Computed values

Sr₂HfZrO₆ [I4/m] by HSE06 → ΔEf -3.43 eV atom⁻¹
BaTi(PO4)2 [C2/m] by r2SCAN → ΔEf -2.97 eV atom⁻¹
LiCo2O3 [C2/m] by HSE06 → calculated smallest direct band-gap energy Eg,dir 3.23 eV, ρ 5.61 g/cm³
BaMoO₃ [P2₁/m] by r²SCAN+U → ΔEf -2.60 eV atom⁻¹ [measured: BaMoO3 (cubic perovskite, Pm-3m): formation enthalpy = -1228 kJ/mol (powder, 298.15 K, oxygen bomb calorimetry)]
Nb2Ni3Ga [P63/mmc] by PBE → shear elastic modulus 88 GPa, elastic modulus (E) 229 GPa
Cs₃Au₄Ga [Pmmn] by HSE06 → calculated VBM–CBM gap 0.00 eV
KMnI₄ [R3̄] by PBE → average volume per atom 42.8 A^3/atom
SrPdTe [P6₃/mmc] by PBE → total magnetic moment per atom 0.00 μ_B/atom
ThAg₂P₂ [P3̄m1] by r2SCAN → ΔEf -0.77 eV atom⁻¹
CsF₃ [R3̄m] by PBE0 → ΔEf -1.34 eV atom⁻¹
Ba₄CoO₅ [Cmcm] by r²SCAN+U → ΔEf -2.49 eV atom⁻¹
NaBO₂ [P2₁/c] by r2SCAN → ρ 2.49 g/cm³, ΔE vs. competing phases 32 meV atom⁻¹, cohesive energy 5.64 eV atom⁻¹ [measured: NaBO2 (R-3c): density = 2.5 g/cm³]
CeOF2 [P63/mmc] by r2SCAN → average volume per atom 12.0 A^3/atom
Cs₂SnAs₂S₆ [P3̄m1] by HSE06 → calculated smallest direct band-gap energy Eg,dir 1.21 eV
Ca₃Bi₂ [R3̄c] by HSE06 → calculated VBM–CBM gap 1.24 eV
K₂CrBr₄ [Cmce] by r²SCAN+rVV10 fit to orders, Monte Carlo → Curie temperature TC by total-energy mapping 287 K